DFT results

When Al2AsInP2 in P3m1 is calculated with r2SCAN, the electron effective mass is 0.34 electron masses.
We ran PBEsol on rock-salt niobium carbide in Fm-3m (remark: without LO-TO splitting) and found that its highest zone-center phonon is 540 cm⁻¹. Experiment gives it a zone-centre TO phonon of 17 THz, or 567 cm⁻¹ (zone-centre optical mode, TO and LO not distinguished).
We ran MS2 on CdMg2N2 (cadmium magnesium nitride) in P-3m1 and found that its electron effective mass is 0.10 electron masses.
When hexagonal NiSe in P63/mmc is calculated with PBE, the volume is 15 Å³ per atom. Experimentally, NiSe (P63/mmc) has a volume of 15.55 Å³/atom (diffraction).
We ran rSCAN on BrH3K4 in Pm-3m (remark: doubtful) and found that its hole mass (harmonic mean over directions) is 5.263 m_e.
We ran PBE on CN2NbTa2 in Amm2 and found that its density of states within about 0.2 eV of the Fermi level is 0.243 states/eV per atom.
We ran r2SCAN on CGe3 in P-4m2 and found that its density of states within about 0.2 eV of the Fermi level is 0.060 states/eV per atom.
We ran MACE-MPA-0 (machine-learned potential) on MgPb3S4 in Pm-3m and found that its volume is 25 Å³ per atom.
We ran PBEsol on cubic magnesium silicide and found that its shear modulus (Hill average) is 46.86 GPa, its Young's modulus (Hill average) is 110.2 GPa, its elastic constant C11 is 119.7 GPa, its elastic constant C12 is 24.96 GPa, its elastic constant C44 is 46.51 GPa and its Poisson's ratio (Hill average) is 0.175. In the lab, it shows a shear modulus of 47.6 GPa (Voigt average from measured stiffnesses), a Young's modulus of 110 GPa (resonant ultrasound), a C11 of 121 GPa, a C12 of 22 GPa (single crystal, 298 K, adiabatic), a C44 of 46 GPa and a Poisson's ratio of 0.18.
When TiTaN2 in P-6m2 is calculated with r2SCAN, the phonon-limited resistivity at 300 K is 33 μΩ cm.
When Sc2InN3 in I4/mmm is calculated with LDA, the volume is 11 Å³ per atom.
We ran GLLB-SC on alpha-germanium telluride (+2% biaxial strain parallel to (0001), zero out-of-plane strain) and found that its electron effective mass is 0.29 electron masses.
When hexagonal close-packed titanium (under 9 GPa pressure) is calculated with PBEsol, the volume is 16 Å³ per atom. Experimentally, Ti (P63/mmc) at ambient pressure has a volume of 17.66 Å³/atom (diffraction).
When MoSi2-type PdTi2 in I4/mmm (+0.75% (001) biaxial strain) is calculated with MEAM (force field) (remark: doubtful: it relaxed to a cell whose proportions differ from the given one's by over 8%), the volume is 16 Å³ per atom. In experiments on unstrained PdTi2 (I4/mmm), the volume is 16.00 Å³/atom (diffraction).
When Ga3AlAs4 (gallium aluminum arsenide) in R3m is calculated with LDA, the volume is 22 Å³ per atom.
We ran rSCAN on K2CdCl4 in I4/mmm (remark: doubtful: it includes the strain energy of another functional's geometry) and found that its formation energy is -1.8 eV per atom.